First-principles data

Task: estimate the PBE result for rhombohedral Ba$_2$HgB$_2$O$_6$ in R-3m, #166 (4 GPa).
Answer: cell volume per atom 13.8 Å³/atom

Task: estimate the PBEsol result for klockmannite CuSe in P63/mmc (+1% uniaxial strain along [0001]).
Answer: cell volume per atom 19.7 Å³/atom
Experimentally, unstrained CuSe (P63/mmc) has a volume of 19.31 Å³/atom (diffraction).